Formula & Symmetry & Case & Functional & Remark & Result & measured \\
\hline
ordered VTa0.5Nb0.5O4 & No. 6 & FM state & LDA & - & a-axis lattice constant 4.641 Å; length of lattice vector b 2.939 Å; c 9.311 Å; crystallographic density Dx 6.587 g/cm^3; mean NN distance 1.920 Å; angle β between the conventional lattice vectors a and c 90.15 degrees & - \\
Na2TaNbO6 & R3 & - & r²SCAN & - & a-axis lattice constant 5.481 Å; c 13.70 Å; crystallographic density Dx 5.812 g/cm^3; mean NN distance 2.006 Å & - \\
hexagonal MnNiGe & No. 194 & -3% [1-100] uniaxial strain & PBE & - & a-axis lattice constant 4.006 Å; c 5.287 Å; crystallographic density Dx 8.246 g/cm^3; mean NN distance 2.418 Å; d_min(Ge–first shell) 2.314 Å; distance from germanium to the furthest atom in its first coordination sphere 2.714 Å & unstrained MnNiGe (MnNiGe type, hexagonal, P63/mmc): a = 4.066, c = 5.391 Å \\
Gd2SmFe6Ni3 & No. 166 & - & PBE+U & - & a-axis lattice constant 5.053 Å; c 25.20 Å & - \\
PbFeMoO5 & P-1 & - & PBE+U & - & a-axis lattice constant 5.967 Å; length of lattice vector b 7.093 Å; c 8.173 Å & - \\
Zn5Se2Te3 & I-4m2 & - & PBEsol & - & a-axis lattice constant 4.181 Å; c 29.37 Å; crystallographic density Dx 5.613 g/cm^3; mean NN distance 2.532 Å & - \\
Mo6Fe7Co4C5 & No. 12 & - & PBE & - & a-axis lattice constant 10.95 Å; length of lattice vector b 7.639 Å; c 6.532 Å; angle β between the conventional lattice vectors a and c 120.7 degrees & - \\
Fe2Co4InSi & No. 166 & biaxial ε∥ = +1%, (0001) plane & PBE & - & a-axis lattice constant 4.123 Å; c 20.21 Å; crystallographic density Dx 8.208 g/cm^3; mean NN distance 2.387 Å; d_min(Fe–first shell) 2.378 Å; distance from iron to the furthest atom in its first coordination sphere 2.931 Å & - \\
2H-tungsten diselenide & - & biaxial ε∥ = +2.4%, (0001) plane & PBE+D3(BJ) & - & a-axis lattice constant 3.356 Å; c 12.66 Å; crystallographic density Dx 9.193 g/cm^3; mean NN distance 2.549 Å; d_min(Se–first shell) 2.549 Å; distance from selenium to the furthest atom in its first coordination sphere 2.549 Å & unstrained WSe2 (hexagonal, P63/mmc): a = 3.29, c = 12.95 Å, density 9 g/cm³ \\
CuAlSiSe4 & No. 82 & - & PBE & - & a-axis lattice constant 5.519 Å; c 10.71 Å; crystallographic density Dx 4.425 g/cm^3; mean NN distance 2.357 Å; d_min(Se–first shell) 2.323 Å; distance from selenium to the furthest atom in its first coordination sphere 2.457 Å & CuAlSiSe4 (tetragonal): density 4.23 g/cm³ \\
ZrTiS4 & P-4m2 & at 4 GPa & PBEsol & - & a-axis lattice constant 4.223 Å; c 6.089 Å; crystallographic density Dx 4.087 g/cm^3; mean NN distance 2.453 Å; d_min(Ti–first shell) 2.419 Å; distance from titanium to the furthest atom in its first coordination sphere 2.419 Å & - \\
NbWS2Se2 & No. 187 & biaxial ε∥ = +2%, (0001) plane & PBE+D3(BJ) & - & a-axis lattice constant 3.356 Å; c 12.19 Å; crystallographic density Dx 6.967 g/cm^3; mean NN distance 2.514 Å; d_min(Nb–first shell) 2.478 Å; distance from niobium to the furthest atom in its first coordination sphere 2.478 Å & - \\
Pd2TeSeS2 & P21 & - & rVV10 & - & a-axis lattice constant 5.846 Å; length of lattice vector b 7.793 Å; c 5.974 Å; crystallographic density Dx 5.900 g/cm^3; mean NN distance 2.385 Å; angle β between the conventional lattice vectors a and c 90.39 degrees & - \\
MgZnO2 & P3m1 & +1.5% uniaxial strain along [0001] & PBEsol & - & a-axis lattice constant 3.252 Å; c 5.207 Å; crystallographic density Dx 4.237 g/cm^3; mean NN distance 1.975 Å; d_min(Mg–first shell) 1.966 Å; distance from magnesium to the furthest atom in its first coordination sphere 1.994 Å & - \\
ordered Hf0.5Zr0.5Se2 & - & isolated sheet, uniaxial ε = -3% along the shortest lattice translation & PBEsol & - & a-axis lattice constant 3.621 Å; length of lattice vector b 6.477 Å; mean NN distance 2.652 Å; thickness excluding van der Waals radii 3.195 Å; d_min(Hf–first shell) 2.645 Å; distance from hafnium to the furthest atom in its first coordination sphere 2.660 Å & - \\
rock-salt lithium bromide & No. 225 & - & r²SCAN & - & a-axis lattice constant 5.457 Å; crystallographic density Dx 3.550 g/cm^3; mean NN distance 2.728 Å; d_min(Li–first shell) 2.728 Å; distance from lithium to the furthest atom in its first coordination sphere 2.728 Å & a = 5.49 Å (NaCl structure, x-ray diffraction), density 3.47 g/cm³ (given as specific gravity) \\
Zr4O7Te & No. 25 & -1.2% [010] uniaxial strain & PBEsol & - & a-axis lattice constant 3.515 Å; length of lattice vector b 3.723 Å; c 12.80 Å; crystallographic density Dx 5.991 g/cm^3; mean NN distance 2.103 Å; d_min(O–first shell) 1.981 Å & - \\
HfZrS4 & C2/m & +0.5% biaxial strain in the (100) plane & PBE+D3(BJ) & - & a-axis lattice constant 13.06 Å; length of lattice vector b 3.635 Å; c 6.293 Å; crystallographic density Dx 5.046 g/cm^3; mean NN distance 2.542 Å; d_min(Hf–first shell) 2.538 Å & - \\
MgVPBr & No. 123 & - & PBE & - & a-axis lattice constant 3.817 Å; c 5.259 Å; crystallographic density Dx 4.034 g/cm^3; mean NN distance 2.630 Å & - \\
Hf2ZrNbO8 & Pmm2 & +0.75% uniaxial strain along [100] & PBE & - & a-axis lattice constant 3.622 Å; length of lattice vector b 3.580 Å; c 10.41 Å; crystallographic density Dx 8.234 g/cm^3; mean NN distance 2.063 Å; d_min(Nb–first shell) 2.040 Å & - \\
Cd2SeSO8 & No. 38 & - & PBE & - & a-axis lattice constant 7.356 Å; length of lattice vector b 5.560 Å; c 8.530 Å; crystallographic density Dx 4.415 g/cm^3; mean NN distance 1.696 Å; d_min(Se–first shell) 1.657 Å & - \\
PdCrO2 & No. 12 & -3% [010] uniaxial strain & PBE & - & a-axis lattice constant 5.045 Å; length of lattice vector b 2.887 Å; c 6.363 Å; crystallographic density Dx 7.063 g/cm^3; mean NN distance 1.982 Å; d_min(Cr–first shell) 1.967 Å & - \\
LuAu3Al7 & No. 167 & +1% [11-20] uniaxial strain & r²SCAN & - & a-axis lattice constant 8.013 Å; c 20.86 Å; crystallographic density Dx 8.148 g/cm^3; mean NN distance 2.629 Å; d_min(Lu–first shell) 3.213 Å; distance from lutetium to the furthest atom in its first coordination sphere 3.372 Å & unstrained LuAu3Al7 (R-3c): a = 7.991, c = 20.913 Å (diffraction) \\
defect chalcopyrite CdAl2Te4 & No. 82 & biaxial ε∥ = -3%, (001) plane & LDA & - & a-axis lattice constant 5.861 Å; c 12.06 Å; crystallographic density Dx 5.424 g/cm^3; mean NN distance 2.623 Å; d_min(Al–first shell) 2.599 Å; distance from aluminum to the furthest atom in its first coordination sphere 2.617 Å & unstrained CdAl2Te4 (I-4): a = 6.011, c = 12.21 Å (powder); unstrained CdAl2Te4 (defect chalcopyrite (uncertain), I-4): density 5.1 g/cm³ \\
Ag2CoSiO4 & No. 7 & - & PBE+U & - & a-axis lattice constant 5.566 Å; length of lattice vector b 5.561 Å; c 8.839 Å; angle β between the conventional lattice vectors a and c 127.9 degrees & - \\
LaYO3 & P-3m1 & +0.8% biaxial strain in the (0001) plane & LDA & - & a-axis lattice constant 3.782 Å; c 11.55 Å; crystallographic density Dx 6.404 g/cm^3; mean NN distance 2.315 Å; d_min(La–first shell) 2.293 Å; distance from lanthanum to the furthest atom in its first coordination sphere 2.638 Å & - \\
ordered Hf0.25Ti0.75NCl & No. 35 & - & PBE+D3(BJ) & - & a-axis lattice constant 6.618 Å; length of lattice vector b 7.957 Å; c 7.830 Å; crystallographic density Dx 4.188 g/cm^3; mean NN distance 2.158 Å & - \\
copper thiophosphate & No. 6 & biaxial ε∥ = +0.8%, (001) plane & r²SCAN & - & a-axis lattice constant 5.960 Å; length of lattice vector b 3.976 Å; c 5.943 Å; crystallographic density Dx 4.127 g/cm^3; mean NN distance 2.178 Å; d_min(Cu–first shell) 2.225 Å & - \\
In3Na5O4 & C2/m & - & PBE & - & a-axis lattice constant 8.472 Å; length of lattice vector b 8.506 Å; c 6.515 Å; crystallographic density Dx 3.871 g/cm^3; mean NN distance 2.269 Å; angle β between the conventional lattice vectors a and c 107.0 degrees & - \\
octalithium stannate & No. 148 & - & PBEsol & - & a-axis lattice constant 5.457 Å; c 15.28 Å; crystallographic density Dx 3.418 g/cm^3; mean NN distance 1.922 Å & a = 5.46, c = 15.28 Å (X-ray diffraction) \\
Sr2CuCl4I2 & I4/mmm & at 1.5 GPa & r²SCAN & doubtful & a-axis lattice constant 7.326 Å; c 10.13 Å; crystallographic density Dx 3.876 g/cm^3; d_min(Cl–first shell) 2.237 Å; distance from chlorine to the furthest atom in its first coordination sphere 2.237 Å; change in cell volume -8.738 % & - \\
Pb3ZrTi2O9 & Pmm2 & - & PBEsol & - & a-axis lattice constant 3.963 Å; length of lattice vector b 11.79 Å; c 4.272 Å; crystallographic density Dx 7.926 g/cm^3; mean NN distance 2.021 Å; d_min(Zr–first shell) 1.965 Å & - \\